Calculated properties

| Formula | Symmetry | System | Method | Result | experiment |
|---|---|---|---|---|---|
| ZnMg2O3 | P-3m1 | neutral antisite Zn on the Mg sublattice (ZnMg), 24-atom simulation cell | DFT-PBEsol | average nearest-neighbor outward relaxation at the defect site 0.021 Å; maximum displacement of a host atom from its unrelaxed position 0.026 Å | - |
| indium(III) nitride | - | (11-20) face, film 5.3 angstroms in thickness | MACE-MPA-0 (machine-learned potential) | γ_surf 1.4 J m⁻² | - |
| Pb3C2Ge | P3m1 | substitutional B impurity at the C site (BC) (site 2 of 2), dopant: B, 12.5% | TPSS | DOS within ~0.4 eV of E_F 0.197 states/eV per atom | - |
| BaZn2P2 | I4/mmm | (101) surface, 7.6 Å film | DFT-PBEsol | IP 4.6 eV | BaZn2P2 (I4/mmm): ionisation energy = 4.9 eV (powder, photoelectron yield spectroscopy) |